formula	space group	case	functional	remark	result	lab value
Al2Ca2Se5	#164	P atom occupying a Se lattice site (P_Se) (6-fold site), 1 out of 20	DD-r²SCANH	-	computed E_gap (HOMO-LUMO) 0.000 eV	-
(001)-oriented Zr4N5 surface	#12	20.4-Å-thick slab	HSE06	doubtful: it includes the strain energy of another functional's geometry	surface energy σ 1.35 J/m^2	-
PdPt2Ti2	#127	neutral vacancy on the Ti sublattice (V_Ti), relative to the pure elements, supercell of 30 atoms	PBEsol	-	formation enthalpy 2.94 eV	-
Ta5Nb2	-	(101) film, about 10 Å thick ({710} on the underlying cubic axes), with Ti for the outermost Ta	HSE06	-	WF 3.46 eV	-
Ni9Si2Sb	#123	neutral Sb-on-Si antisite (Sb_Si), 48-atom host supercell	r²SCAN+rVV10	doubtful: the average over energy may be far from the value at the Fermi level itself, and can even change the other way	electronic density of states near the Fermi level (within about 0.4 eV) 0.578 states/eV per atom	-
(100)-oriented ZrCaP surface	#129	10.3-Å-thick slab	r²SCAN	-	surface energy σ 1.27 J/m^2	-
niggliite (SnPt)	-	Au atom occupying a Sn lattice site (Au_Sn), 1 out of 16	SevenNet-l3i5 (machine-learned potential)	-	substitution energy 1.24 eV	-
MnRh2Ga	Fm-3m	-	r²SCAN+rVV10	-	average volume per atom 13.5 Å³/atom	-
B2 RuAl	Pm-3m	-	PBEsol+DMFT	-	largest long-lived d-shell local moment in the paramagnetic state 0.136 μB; highest instantaneous on-site magnetic moment of the d electrons 1.410 μB	-
CdZn3S4	Cm	(010) surface, 9.6 Å film	HSE06	-	computed VBM–CBM gap 3.34 eV	Cd0.25Zn0.75S (alloy, P63mc): band gap 3.2 eV (film, optical absorption)
In3RhY3Ge2	#189	-	PBEsol	-	electronic density of states near the Fermi level (within about 0.4 eV) 0.342 states/eV per atom	-
Ir7SbSi10	#8	small pair separation	SCAN+rVV10	doubtful: the cells may differ in a second way, such as a distortion that only some of them made, so their differences needn't come from the stated change	electronic density of states near the Fermi level (within about 0.4 eV) 0.180 states/eV per atom	-